DFT results

## Sc5Pb3 (P63/mcm)
HSE06+D3 results
cell length a: 8.350 Å
unit cell dimension c: 6.030 Å
measured: a = 8.467, c = 6.158 Å (diffraction)

## cubic nickel chromite (Fd-3m, No. 227)
BLYP results
net spin moment: 0.6 μB/atom
measured: saturation moment per atom 0.0457 μB (spinel)

## calciotantite (Ta4CaO11), at the r2SCAN geometry
r2SCANh results
theoretical min. direct gap: 4.99 eV
measured: band gap 4.5 eV (optical transmission)

## CaZn2N2 (P-3m1)
r2SCAN meta-GGA results
cohesive energy: 3.47 eV/atom

## bcc molybdenum
HSE06+D3 results
mean atomic volume: 15 A^3/atom
measured: volume 15.57 Å³/atom (diffraction)

## orthorhombic molybdenum diiodide (Cmce, No. 64)
BEEF-vdW results
theoretical E_gap: 1.6 eV

## C15 LaRh2 (Fd-3m)
optB86b-vdW results
cell length a: 7.634 Å
measured: a = 7.647 Å (diffraction)

## NaH3Se2O6 (P21/c)
revTPSS results
formation enthalpy: -0.9 eV/atom
measured: formation enthalpy -1316.6 kJ/mol (single crystal, 298.15 K, solution/reaction calorimetry)

## BN (F-43m)
r2SCAN+D3 results
formation enthalpy: -1.4 eV/atom
measured: formation enthalpy -266.8 kJ/mol (cubic (c-BN), 298 K, fluorine combustion calorimetry)

## chalcopyrite AgAlS2 (I-42d)
SCAN results
theoretical E_gap: 2.5 eV
measured: band gap 3.19 eV (the energy of the direct band-edge exciton, at 300 K, by thermoreflectance spectroscopy, on a single crystal)

## SiP2O7 (Pa-3)
HSE06+D3 results
theoretical min. direct gap: 8.11 eV

## blue vitriol (CuSO4·5H2O)
rev-vdW-DF2 results
spin moment of copper: 0.69 Bohr magnetons

## monoclinic BGSe (Pc, No. 7)
DFT-LDA results
theoretical E_gap: 1.6 eV
measured: band gap 2.64 eV

## Y2Mo4O15 (P21/c)
PBE+U results
theoretical E_gap: 3.4 eV
measured: band gap 3.5 eV (monoclinic, powder, UV-vis diffuse reflectance)

## gaspéite (nickel(II) carbonate)
MS2 results
cell length a: 4.592 Å
unit cell dimension c: 14.654 Å
measured: a = 4.598, c = 14.723 Å (calcite type, 299 K, X-ray diffraction)

## tetragonal potassium azide
HSE06 hybrid DFT results
static k value: 6
measured: static permittivity 6.9